DFT results

* Zr₆NiTe₂ (P6̄2m, no. 189), biaxially strained by -1.6% in the (101̄0) plane: DFT (LDA) cell volume per atom 19.8 Å^3/atom
* WPb₂ (P6₂22, no. 180), biaxially strained by -2% in the (0001) plane: PET-MAD-S 1.6 (machine-learned potential) strain energy 9.987 meV/atom, direction-averaged in-plane stress σip (positive for tension) -3.801 GPa
* OsGe (P2₁3, no. 198): DFT (LDA) lowest q = 0 optical phonon frequency ν_opt (minus sign if imaginary) 95.20 cm-1
* tetragonal EuTiO₃, biaxially strained by -1.2% in the (001) plane: DFT (LDA) max. atomic spin moment ms 6.440 Bohr magnetons, strain energy 3.522 meV/atom, direction-averaged in-plane stress σip (positive for tension) -4.355 GPa
* Cs₂Li₃MnO₄ (Ibam, no. 72): DFT-r2SCAN max. atomic spin moment ms 3.540 Bohr magnetons
* HfW₂TiO₈ (Pmmm, no. 47), biaxially strained by -1.6% in the (010) plane: DFT-r2SCAN cell volume per atom 11.1 Å^3/atom
* InP₃O₉ (Cc, no. 9), biaxially strained by -0.5% in the (001) plane: PET-OMAD-S+D3(BJ) (machine-learned potential) cell volume per atom 12.9 Å^3/atom; vs measured: unstrained InP3O9 (Cc): volume 13.12 Å³/atom (diffraction)
* Ti₄Si₃Ge (Cmmm, no. 65), shear strain of +2.4% between the [010] and [001] directions: DFT-PBEsol N(E) within ~0.2 eV of EF 0.556 states/eV per atom, strain energy -0.093 meV/atom, shear stress -0.034 GPa
* Nb₂CSi (R3̄m, no. 166), at 5 gigapascals: DFT-PBE ΔV/V -2.505 %
* Sr₂PbTiO₆ (I4/m, no. 87): DFT (LDA) (remark: doubtful) hole effective mass (harmonic mean over directions) 2.323 m0
* MgZnO₂ (Cm, no. 8), biaxially strained by +1.5% in the (001) plane: DFT-PBEsol (remark: without LO-TO splitting) highest Γ-point phonon frequency 534 cm-1
* Fe3Co (Cmmm), +3% uniaxial strain along [010]: DFT-PBE N(E) within ~0.2 eV of EF 0.692 states/eV per atom, average electron speed at the Fermi level 3.593 10⁵ m/s, spin polarization near EF -26.75 %, max. atomic spin moment ms 2.553 Bohr magnetons, strain energy 7.032 meV/atom, axial stress under uniaxial loading (tensile positive) 6.710 GPa